{"compound": "InSnBr3 (indium tin bromide)", "space_group": "R-3", "system": "(10-11) surface plane, film 12.8 angstroms in thickness", "method": "HSE06", "calculated band gap [eV]": 2.46}
{"compound": "BaCoRhGe2 (barium cobalt rhodium germanide)", "space_group": "I-4m2", "system": "(100) surface plane, film 4.1 angstroms in thickness", "method": "LDA", "calculated band gap [eV]": 0.00}
{"compound": "Y-Ti-Co compound YTi2Co2", "space_group": "I4/mmm", "system": "(100) surface plane, film 8.2 angstroms in thickness", "method": "HISS", "calculated band gap [eV]": 0.00}
{"compound": "Y6C2NTe3", "system": "(010) thin film, film thickness ca. 11 Å, Miller–Bravais indices {11-20} in the underlying hexagonal lattice", "method": "HSE06", "calculated band gap [eV]": 0.00}
{"compound": "SnO", "space_group": "Pca21", "system": "sheet, 2 layers", "measured": "SnO (P4/nmm): optical gap 4.2 eV (nanostructure, 1 layer, electron energy-loss onset)", "method": "HSE06", "calculated band gap [eV]": 2.90}
{"compound": "InGa2AlS6 (indium gallium aluminum sulfide)", "space_group": "C2/c", "system": "(001) surface plane, film 12.4 angstroms in thickness", "method": "r2SCAN+SOC", "calculated band gap [eV]": 1.96}
{"compound": "LaHBr2", "space_group": "P63/mmc", "system": "atomically thin sheet, 3-layer stack", "method": "HSE06+D3", "calculated band gap [eV]": 5.07}
{"compound": "ordered Ge0.5Si3.5C", "space_group": "P1", "method": "PBEsol", "remark": "doubtful: it relaxed to a cell whose proportions differ from the given one's by over 8%", "calculated band gap [eV]": 0.00}
{"compound": "Mg4TeSeCl4", "space_group": "C2/m", "method": "r2SCAN+D3(BJ)", "calculated band gap [eV]": 2.28}
{"compound": "Zr4GeC2S", "space_group": "P-6m2", "method": "PBEsol", "calculated band gap [eV]": 0.00}
{"compound": "Heusler AlPd2Sc", "method": "BLYP", "calculated band gap [eV]": 0.00}
{"compound": "Mg-Ir-Cu compound Mg4IrCu2", "space_group": "R-3m", "method": "HSE06", "calculated band gap [eV]": 0.00}
{"compound": "Sc-Fe-Al compound Sc4FeAl3", "space_group": "P4/mmm", "system": "(110) surface plane, film 9.1 angstroms in thickness", "method": "HSE06", "calculated band gap [eV]": 0.00}
{"compound": "Ta-W-Ru compound Ta5WRu4", "space_group": "P4/mmm", "system": "(110) surface plane, film 4.5 angstroms in thickness", "method": "HSE06", "calculated band gap [eV]": 0.00}
{"compound": "Pb3MgZnSn3S8", "space_group": "Cm", "method": "PBEsol", "calculated band gap [eV]": 0.53}
{"compound": "α-FeSi2", "measured": "FeSi2 (beta (orthorhombic), Cmce): band gap 0.81 eV (single crystal, 4 K, optical transmission)", "method": "r²SCAN", "calculated band gap [eV]": 0.00}